Calculated properties

As measured, unstrained Al (Fm-3m) has a band gap of 0 eV (a metal, no gap).
Q: What does BEEF-vdW give for hexagonal close-packed Al (+3.6% shear deformation between [0001] and [11-20])?
A: The calculated E_g is 0.00 eV.

In the lab, Ca2SnO4 (Pbam) shows a band gap of 5.05 eV.
Q: What does AM05 give for Ca2SnO4 [I4/mmm]?
A: The calculated E_g is 3.01 eV.

Q: What does GLLB-SC give for Li2ZnBr2I2 [P1]?
A: The calculated E_g is 5.57 eV.

Measurements on Be3N2 (Ia-3) find a band gap of 3.8 eV (film, ellipsometry).
Q: What does rSCAN give for Be3N2 [P63/mmc] (-1.5% biaxial strain in the (0001) plane)?
A: The calculated E_g is 3.94 eV.

Q: What does DFT (r2SCAN) give for BaSrPb₂S₄ [#10] (cell parameters taken from BaSrPb₂Se₄)?
A: The calculated E_g is 2.10 eV.

Task: estimate the AM05 result for Ti₂CuAl [#11].
Answer: calculated E_g 0.00 eV

Task: estimate the PBEsol+DMFT result for Ni₃AgSb₂Bi [#8] (uniaxial [001] strain of -1.5%).
Answer: calculated E_g 0.00 eV

Task: estimate the DFT-PBEsol result for La₂Ni₂SnSiAs₂ [#99] (under biaxial strain of +1% in the (001) plane, other dimensions fixed).
Answer: calculated E_g 0.00 eV

Experimentally, V2O5 (Pmmn) has a band gap of 2.34 eV.
Task: estimate the HSE06+D3(BJ) result for beta-V₂O₅.
Answer: calculated E_g 2.83 eV

Q: What does evGW0@r2SCAN give for Ba₂HfOS₃ [#71] (biaxially strained by +1% in the (001) plane)?
A: The calculated E_g is 3.27 eV.

Q: What does LAK give for Hf₆AlGa [#187]?
A: The calculated E_g is 0.00 eV.

Task: estimate the revPBE0 result for Zr₄SnS₁₀ [#12].
Answer: calculated E_g 2.26 eV

Q: What does hybrid DFT (HSE06) give for Mg₃ZnV₂O₈ [#166] (uniaxial [0001] strain of -1.2%)?
A: The calculated E_g is 0.00 eV.

Task: estimate the B3PW91 result for CuGaTeS [Cc] (+2% biaxial strain in the (001) plane, other dimensions held).
Answer: calculated E_g 1.73 eV

Task: estimate the r2SCAN+rVV10 result for FePdSe₄ [#148].
Answer: calculated E_g 0.00 eV

Task: estimate the DFT (LDA) result for Au7Ni3 [C2/m].
Answer: calculated E_g 0.00 eV

Q: What does hybrid DFT (HSE06) give for Ti₄IrNi₃ [#166] (biaxially strained by +1.6% in the (0001) plane)?
A: The calculated E_g is 0.00 eV.

Task: estimate the hybrid DFT (HSE06) result for RhCo₆Al [#187].
Answer: calculated E_g 0.00 eV

When unstrained Pt0.5Ni0.5 (alloy, disordered fcc, Fm-3m) is measured, the band gap is 0 eV (a metal, no gap).
Q: What does hybrid DFT (HSE06) give for NiPt [#10] (uniaxial [001] strain of +2%)?
A: The calculated E_g is 0.00 eV.

Q: What does hybrid DFT (HSE06) give for Sn2ZnBi2 [I4/mmm]?
A: The calculated E_g is 0.00 eV.

Q: What does hybrid DFT (HSE06) give for LaAlB2O6 [R-3]?
A: The calculated E_g is 7.21 eV.

Q: What does r2SCAN+rVV10 give for Ni₅LiP [#123]?
A: The calculated E_g is 0.00 eV.

Task: estimate the DFT-PBEsol result for Ni2AuBi [F-43m].
Answer: calculated E_g 0.00 eV

Task: estimate the PBEsol+D3(BJ) result for C₈O₄Te₂ [#58] (under biaxial strain of +3% in the (001) plane, other dimensions fixed).
Answer: calculated E_g 1.09 eV